Calculated properties

compound & symmetry & system & method & remark & result & measured \\
\hline
Mo$_{3}$CrB$_{3}$ & No. 63 & - & PBE & - & formation enthalpy -0.44 eV per atom & - \\
Ba2Mn2CoF10 & C2/m & - & r2SCAN & - & largest atomic spin magnetic moment 4.610 μB & - \\
Mg$_{2}$CoB$_{2}$O$_{6}$ & No. 58 & - & PBE+U & - & total magnetic moment per atom 0.27 μ_B/atom & - \\
ZrVMn & No. 74 & - & PBE & - & largest Mn–ligand distance in the first coordination shell 2.531 angstrom & - \\
Sc$_{5}$In$_{2}$N$_{7}$ & No. 12 & -2.25% biaxial strain in the (001) plane & PBEsol & doubtful & directional harmonic mean hole mass ⟨1/m$_{h}$*⟩⁻¹ 0.491 m_e & - \\
SnSi7C8 & P3m1 & +2.4% biaxial strain in the (0001) plane & PBEsol+D3(BJ) & - & computed energy gap 0.94 eV & - \\
Hf$_{2}$ZrSSe$_{5}$ & No. 156 & - & MACE-MPA-0+D3(BJ) (machine-learned potential) & - & arithmetic mean of the Voigt and Reuss shear moduli 23.91 GPa; Young's modulus (Voigt–Reuss–Hill average) 57.43 GPa; elastic modulus C$_{11}$ 116.9 GPa; elastic modulus C$_{12}$ 17.30 GPa; elastic modulus C$_{13}$ 6.49 GPa; elastic modulus C$_{33}$ 37.64 GPa & - \\
Ti$_{4}$HfCN$_{4}$ & No. 160 & -2.25% biaxial strain in the (0001) plane, other dimensions held & LDA & - & ⟨d$_{NN}$⟩ 2.088 angstrom; min. C–1NN distance 2.081 angstrom; largest C–ligand distance in the first coordination shell 2.083 angstrom & - \\
Zr2VSe6 & - & sheet & PBE & - & total magnetic moment per atom 0.13 μ_B/atom & - \\
Al$_{3}$BSb$_{2}$As$_{2}$ & No. 25 & - & SevenNet-0 (machine-learned potential) & - & formation enthalpy -0.09 eV per atom & - \\
Zn$_{4}$As$_{2}$Se & No. 187 & - & revTPSS & - & density of states within about 0.2 eV of the Fermi energy 0.058 states/eV per atom & - \\
Pb2ZrTiO6 & Amm2 & -1% uniaxial strain along [100] & vdW-DF-C09 & doubtful & directional harmonic mean hole mass ⟨1/m$_{h}$*⟩⁻¹ 0.550 m_e & - \\
CuAl2-type CrSb2 & I4/mcm & spins ferromagnetic & LDA & - & total magnetic moment per atom 0.66 μ_B/atom & CrSb2 (I4/mcm): saturation moment per atom = 0.4 μB (saturation moment) \\
TlGaS2 & - & sheet, on the lattice of TlGaSe2 & HSE06@PBE & - & computed energy gap 1.50 eV & - \\
ordered ZnS$_{0.5}$Te$_{0.5}$ & No. 160 & +1.6% biaxial strain in the (0001) plane & PET-OMAD-S (machine-learned potential) & without LO-TO splitting & highest Γ-point phonon frequency 292 1/cm & - \\
ordered Hg$_{0.5}$Zn$_{0.5}$S & No. 186 & - & LDA & - & computed smallest valence-to-conduction band gap at the same k-point 0.179 eV & - \\
AgPb3 & Pm-3m & - & MACE-MPA-0 (machine-learned potential) & - & lowest optical phonon frequency at Γ (imaginary shown as negative) 31.89 1/cm & - \\
chalcopyrite ZnGeAs$_{2}$ & - & -1% uniaxial strain along [001] & PBE & - & E(ε) − E(0) 0.506 meV/atom; axial stress under uniaxial loading (tensile positive) -0.660 GPa & - \\
4H-SiC & - & +1.5% biaxial strain in the (0001) plane & PBE & - & perpendicular strain ε$_{⊥}$ along the (0001) normal -0.273 % & - \\
RhCo$_{4}$Ni & No. 156 & - & PET-OMat-S (machine-learned potential) & - & lowest optical phonon frequency at Γ (imaginary shown as negative) 71.37 1/cm & - \\
PtCu$_{2}$ & No. 225 & - & r2SCAN & - & elastic modulus C$_{11}$ 137.8 GPa; elastic modulus C$_{12}$ 142.8 GPa; elastic modulus C$_{44}$ -1.96 GPa & - \\
layered perovskite Sr$_{2}$RuO$_{4}$ & No. 139 & - & LAK & - & density of states within about 0.2 eV of the Fermi energy 0.182 states/eV per atom; spin polarization near the Fermi level -98.62 %; largest atomic spin magnetic moment 1.396 μB & - \\
Si$_{2}$GeN$_{4}$ & No. 11 & +2.4% biaxial strain in the (100) plane & PBEsol & - & effective mass of electrons 0.41 m_e & - \\
gamma-CuBr & - & +2% biaxial strain in the (001) plane & PET-OMAD-S (machine-learned potential) & without LO-TO splitting & highest Γ-point phonon frequency 143 1/cm & unstrained CuBr (F-43m): highest zone-centre phonon = 138 cm⁻¹ (single crystal, 80 K, Raman) \\
Sr2TiPbO6 & I4/m & - & PBEsol & - & atomic volume 13.2 Å³/atom & - \\
Li2BiNbO6 & R-3 & - & PBEsol & - & effective mass of electrons 0.70 m_e & - \\
gray selenium (Se) & - & +1% biaxial strain in the (0001) plane & PBE+D3 & - & computed smallest valence-to-conduction band gap at the same k-point 0.794 eV & unstrained Se (P3221): smallest direct gap = 1.95 eV (at an unstated temperature) \\
PtGa2 & I4/mcm & - & LDA (VWN) & - & computed energy gap 0.00 eV & PtGa2 (CaF2 type, Fm-3m): band gap = 0 eV (a metal, no gap) \\
Zr$_{4}$Fe$_{6}$AlSb & No. 164 & no spin & WC & - & density of states within about 0.4 eV of the Fermi energy 1.446 states/eV per atom & - \\
InGaAlAs$_{3}$ & No. 8 & - & r2SCAN & - & B$_{0}$ 68 GPa & - \\
Ca$_{2}$LiGe & No. 216 & - & PBE & - & computed energy gap 0.00 eV & - \\
Cr2SiO4 & Fddd & +1.5% uniaxial strain along [001] & PBE & - & largest atomic spin magnetic moment 2.730 μB; E(ε) − E(0) 1.920 meV/atom; axial stress under uniaxial loading (tensile positive) 3.670 GPa & - \\